When Lu2NpSc2Pt5 in Cmcm is calculated with r2SCAN, the volume is 20.3 Å³ per atom. We ran PBE on CrB-type NdPt and found that its volume is 24.5 Å³ per atom. Measurements on it find a volume of 23.51 Å³/atom (diffraction).